Formula, Space group, Case, Method, Remark, Atomic volume [Å^3/atom], lab value
TiFeSi, P63/mmc, -, DFT-PBEsol, -, 12.4, TiFeSi (Ima2): volume = 13.23 Å³/atom (diffraction)
palladium monosulfide, P63/mmc, under biaxial strain of -1% in the (0001) plane, DFT-r2SCAN, -, 16.1, unstrained PdS (P42/m): volume = 17.08 Å³/atom (diffraction)
CoCu6Pt, P4/mmm, under biaxial strain of +2.4% in the (001) plane, DFT-PBEsol, -, 11.9, -
Hf3Rh, Pm-3n, -, PET-OMat-S (machine-learned potential), -, 19.5, -
Ga2STe2, C2/m, -, r2SCAN+D3(BJ), -, 30.2, -
Al3CoRu4, P4/mmm, -, DFT-PBEsol, not the ground state, 12.8, -
Cu2MgSiTe4, I-42m, -, DFT-PBEsol, -, 27.3, -
CMgNi2Ru, P4/mmm, -, DFT-r2SCAN, -, 11.5, -
Ge2MoSi4W2, Fmm2, -, DFT-PBEsol, -, 13.9, -
InN6Sc5, P4/mmm, under biaxial strain of -1% in the (001) plane, DFT-r2SCAN, -, 11.5, -
AsAuZn, P63mc, -, PET-OMat-S (machine-learned potential), -, 21.3, -
Ba5LiZn4, P4/mmm, -, DFT-r2SCAN, -, 35.7, -
Al4ZrTi2O12, R-3, +3% uniaxial strain along [11-20], PET-OMat-S (machine-learned potential), -, 10.1, -
ordered Zr1.5Ti1.5Pb, P-6m2, -, MACE-MPA-0 (machine-learned potential), -, 20.8, -
ordered ScSn0.75Ge0.25, Pmm2, -, DFT-PBEsol, -, 21.9, -
AsB7N3P3, Imm2, -, PET-OMat-S (machine-learned potential), -, 9.4, -
Nb4Ta5, I4/mmm, uniaxially strained by -3% along [001], DFT-PBEsol, -, 17.4, -
Sr2Au2PAs, P-6m2, +2.4% uniaxial strain along [11-20], rSCAN, -, 24.4, -
Co2Mn3Ni7, Pmmm, uniaxially strained by -2.25% along [100], MEAM (force field), -, 11.2, -
CdO6Sc2Sn, R3, -, PET-OMat-S (machine-learned potential), -, 12.7, -
Zn4SSeTe2, C2/m, -, DFT-r2SCAN, -, 20.5, -
BaGe2PdSi, I4mm, under biaxial strain of +0.75% in the (001) plane, DFT-r2SCAN, -, 21.3, -
Bi2PSc4Se, P4/mmm, -, DFT (LDA), -, 22.1, -
ordered NbGa0.75Al0.25, Pmm2, -, DFT-r2SCAN, -, 16.5, -
CdGa4P4S, R3m, -0.75% biaxial strain in the (10-10) plane, DFT-PBEsol, -, 20.7, -
TiCu3Al2, P63/mmc, -, SevenNet-0 (machine-learned potential), -, 13.7, -
CoGa5NiRu3, P4mm, at 8 gigapascals, DFT-PBEsol, -, 12.3, -
LiO2Sb, P21/m, -, MACE-MPA-0+D3(BJ) (machine-learned potential), doubtful: it relaxed to a cell whose proportions differ from the given one's by over 8%, 14.0, -
Ge2RuZr2, P4/mbm, -, PET-OMat-S (machine-learned potential), -, 17.7, -
cobalt digermanide, Cmce, -, DFT-PBEsol, -, 14.0, -
P2Rb2SSc2, I4/mmm, -, PET-MAD-S 1.6 (machine-learned potential), -, 28.3, -
CuIn2Ni2, P-3m1, under biaxial strain of +1.5% in the (0001) plane, MACE-MPA-0 (machine-learned potential), -, 16.7, -